Calculated properties

The (001) face of chlorargyrite (AgCl) (11.2 Å thick) was studied in DFT (PBEsol), where its computed band gap equals 1.22 eV. When bulk AgCl (Fm-3m) is measured, the band gap is 3.2 eV (298 K).
A sheet of BiSbS3 was studied in HSE06@PBE, where its computed band gap equals 1.74 eV.
A 2D sheet of ScInSe3 [No. 156] (thickness 1 layer) was studied in PBE+D3(BJ), where its computed band gap equals 0.81 eV.
Within DFT (r2SCAN), SnSi2Ge5 [No. 111] (remark: doubtful: the gap is so narrow that the bands may be crossed or inverted) is found to have a computed band gap of 0.14 eV.
Mg3SbAs [No. 25] was studied in PBE+D3(BJ), where its computed band gap equals 0.34 eV.
Within PBE0@PBE, the GeSi5 (11-20) surface [No. 156] (d_slab = 7.8 Å, hydrogen termination) is found to have a computed band gap of 2.51 eV.
the β-Ga2O3 (100) surface (6.0 Å thick) was studied in DFT (PBE), where its computed band gap equals 2.26 eV. Experimentally, bulk Ga2O3 (β, C2/m) has an optical gap of 4.7 eV (single crystal, (100) face, UV transmission).
Within rSCAN, the wurtzite GaP (11-20) surface (9.6 Å thick) is found to have a computed band gap of 1.88 eV. In experiments on GaP (P63mc), the band gap is 2.19 eV (nanostructure, film, 10 K, photoluminescence excitation).
the fcc Pd (111) surface (20.1 Å thick) was studied in optB86b-vdW, where its computed band gap equals 0.00 eV. As measured, bulk Pd (Fm-3m) has a band gap of 0 eV (a metal, no gap).
Within PBE0@PBE, SiC7 [No. 38] is found to have a computed band gap of 3.44 eV.
Within DFT (PBE), the InGaSb2 (11-20) surface [No. 156] (11.1 Å thick) is found to have a computed band gap of 0.81 eV. As measured, bulk Ga0.5In0.5Sb (alloy, F-43m) has a band gap of 0.43 eV.
the body-centered tetragonal In (001) surface (20.2 Å thick) was studied in vdW-DF-cx, where its computed band gap equals 0.00 eV. Measurements on bulk In (I4/mmm) find a band gap of 0 eV (a metal, no gap).
the thortveitite-type Mg2As2O7 (110) surface (5.2 Å thick) was studied in HSE06@PBE, where its computed band gap equals 5.01 eV.
Within GLLB-SC, a 2D sheet of BiSbTe3 is found to have a computed band gap of 1.45 eV.
the anti-CdCl2-type Y2C (11-20) surface (10.7 Å thick) was studied in DFT (r2SCAN), where its computed band gap equals 0.00 eV. Experiment gives bulk Y2C (R-3m) a band gap of 0 eV (metallic, no gap).
Within HSE06@PBE, a sheet of InTe [P-6m2] (1 layer) is found to have a computed band gap of 2.18 eV. Measurements on InTe (P63/mmc) find a band gap of 2.1 eV (film, 1 layer, scanning tunnelling spectroscopy).